DFT results

According to rSCAN, Mg2Pb3S3Se2 in R-3m has a calculated band gap of 0.84 eV.
At the r2SCAN meta-GGA level, Mg2IrSi2 in P4/mbm shows a calculated band gap of 0.00 eV.
According to HSE06 hybrid DFT, a (001) slab of SnLa$_2$O (film thickness ~9 Å, plane indexed on the ordered lattice, Lu replacing the outermost La atoms) has a calculated band gap of 0.00 eV.
According to HSE06 hybrid DFT, palmierite-type V$_2$Sr$_3$O$_8$ has a calculated band gap of 5.19 eV. As measured, it has a band gap of 3.45 eV (powder, 295 K, UV-visible diffuse reflectance).